Crystal, Symmetry, Method, Result, observed
Sr2OSe, Pmmn, r2SCAN, largest principal value of the r2SCAN BTE lattice thermal conductivity tensor at 300 K 4.44 W/m-K, -
tetragonal SnS2, "P4_2/nmc, no. 137", r2SCAN+rVV10, ΔH_f -0.4 eV/atom, "SnS2 (P-3m1): formation enthalpy -150 kJ/mol (298 K, thermochemical tables)"